Within PBEsol, InSc2BN4 (space group Cm) (under biaxial strain of -0.75% in the (010) plane) (remark: without LO-TO splitting) is found to have a highest phonon wavenumber at q = 0 (without LO–TO splitting) of 1043 cm⁻¹.

ScBi2FeO6 (space group R3) was studied in PBEsol, where its lattice parameter a equals 5.644 Å, its c-axis lattice parameter equals 14.07 Å, its ρ_calc equals 7.891 g/cc and its mean nearest-neighbour (NN) spacing equals 2.060 Å.

Within PBEsol, InGaAlSb3 (space group Imm2) is found to have an E − E(Cm, form 1) of 1.48 meV/atom.

Within PBE0@PBE, gamma-Si3N4 (space group Fd-3m) (+1% biaxial strain in the (001) plane) is found to have a calculated E_g^dir of 5.229 eV. In the lab, unstrained Si3N4 (cubic spinel, Fd-3m) shows a band gap of 4.8 eV (powder, soft X-ray absorption and emission spectroscopy).

Within r2SCAN, Sn2Ge2Se3Te (space group P4/mmm) (at 1 GPa) is found to have a volume of 26 Å3/atom.

Within PBE, Sc2O3 (space group R-3c) (at 2 GPa) is found to have a calculated band gap of 4.3 eV. When Sc2O3 (Ia-3) at ambient pressure is measured, the band gap is 6.3 eV.

NiIrCl6 (space group C2) was studied in LDA, where its net magnetic moment μ equals 0.1 Bohr magnetons per atom.

ZnSnN2 (zinc tin nitride) (space group R3m) was studied in PBEsol, where its minimum optical phonon frequency ω_min at the Γ point (imaginary modes negative) equals 91.84 cm⁻¹.

Within optB88-vdW, Zn3S2Se (space group P3m1) (+4.5% biaxial strain parallel to (0001), zero out-of-plane strain) is found to have a conduction-band effective mass of 0.12 mₑ.

Pt2AgCu5 (space group Cmmm) (under biaxial strain of -0.75% in the (010) plane) was studied in PBEsol, where its lattice parameter a equals 7.176 Å, its unit-cell parameter b equals 7.671 Å, its c-axis lattice parameter equals 3.760 Å, its ρ_calc equals 13.09 g/cc, its mean nearest-neighbour (NN) spacing equals 2.579 Å and its shortest Ag nearest-neighbour distance equals 2.606 Å.

Within TPSS, Mg4SeTe3 (space group P-4m2) (-0.75% biaxial strain in the (100) plane) is found to have a volume of 32 Å3/atom.

V2SiC (space group P4/mmm) was studied in PBE, where its bulk modulus equals 188 GPa.

Li6S2HCl (space group C2) was studied in PET-OMat-S+D3(BJ) (machine-learned potential), where its volume equals 16 Å3/atom.

Within PBE+rVV10L, FeB-type titanium monoboride (under biaxial strain of +0.5% in the (001) plane) is found to have a density of states within about 0.2 eV of the Fermi energy of 0.491 states/eV per atom.

Within WC, CsAgF3 (space group I4/mcm) is found to have a density of states within about 0.2 eV of the Fermi energy of 0.222 states/eV per atom.

MgCrO3 (space group Pm-3m) was studied in CHGNet 0.3.0 (machine-learned potential), where its minimum optical phonon frequency ω_min at the Γ point (imaginary modes negative) equals -245.5 cm⁻¹.

Within rVV10, Cu3PS4 (copper thiophosphate) (space group Pm) (+1.6% biaxial strain parallel to (001), zero out-of-plane strain) is found to have a density of states within about 0.2 eV of the Fermi energy of 0.429 states/eV per atom.

Within LDA, IrCu3 (space group Fm-3m) (remark: without LO-TO splitting) is found to have a highest phonon wavenumber at q = 0 (without LO–TO splitting) of 233 cm⁻¹.

Within AM05, Be (beryllium) (space group P6_3/mmc) (+1.6% biaxial strain parallel to (0001), zero out-of-plane strain) is found to have a density of states within about 0.2 eV of the Fermi energy of 0.068 states/eV per atom, a strain energy per atom of 4.524 meV/atom and a half-trace of the in-plane stress tensor (compression negative) of 5.729 GPa.

LaAlSc2O6 (space group P4/mmm) was studied in SevenNet-0 (machine-learned potential) (remark: without LO-TO splitting), where its highest phonon wavenumber at q = 0 (without LO–TO splitting) equals 672 cm⁻¹.

Mg3ZnSi4As8 (space group P1) was studied in MACE-MPA-0+D3(BJ) (machine-learned potential) (remark: without LO-TO splitting), where its highest phonon wavenumber at q = 0 (without LO–TO splitting) equals 392 cm⁻¹.

B2 cobalt aluminide was studied in CHGNet 0.3.0 (machine-learned potential), where its bulk modulus equals 170 GPa. In experiments on it, the bulk modulus is 162 GPa (CsCl type).

Within r2SCAN, HfTiO4 (space group C2/m) is found to have a calculated band gap of 3.7 eV. As measured, HfTiO4 (orthorhombic, Pbcn) has an optical gap of 3.42 eV (film, annealed, indirect allowed transition, XPS Hf:Ti 0.38:0.62, optical absorption).

Within rSCAN, Zr3Ti3Hg2 (space group R32) is found to have a calculated band gap of 0.0 eV.

An ultrathin sheet of PbSe (lead(II) selenide) was studied in PBEsol, where its conduction-band effective mass equals 0.11 mₑ.

Sr2ScTaO6 (space group Amm2) was studied in PBE (remark: doubtful: it includes the strain energy of another functional's geometry), where its ΔE_f equals -3.2 eV per atom.

Within PBE, YSc2AlN4 (space group P2/m) is found to have a lattice parameter a of 5.562 Å, a unit-cell parameter b of 3.207 Å, a c-axis lattice parameter of 5.601 Å, a ρ_calc of 4.632 g/cc, a mean nearest-neighbour (NN) spacing of 2.229 Å and a conventional unit-cell parameter β of 110.0 deg.

Fe2GaN3 (space group Imm2) (under biaxial strain of -1.2% in the (100) plane) was studied in PBEsol, where its density of states within about 0.2 eV of the Fermi energy equals 0.547 states/eV per atom, its strain energy per atom equals 3.125 meV/atom and its half-trace of the in-plane stress tensor (compression negative) equals -4.279 GPa.

Within LDA, Ge2SbGaTe5 (space group P3m1) is found to have a density of states within about 0.2 eV of the Fermi energy of 0.273 states/eV per atom.

Within SevenNet-0 (machine-learned potential), LiGaSSe (space group I212121) (remark: without LO-TO splitting) is found to have a highest phonon wavenumber at q = 0 (without LO–TO splitting) of 296 cm⁻¹.

ZrHfO4 (space group P2_1) was studied in PBE, where its ΔE_f equals -3.5 eV per atom.

YCrO3 (yttrium chromite) (space group Pnma) (antiferromagnetic order between adjacent (001) planes) was studied in PBE, where its volume equals 11 Å3/atom.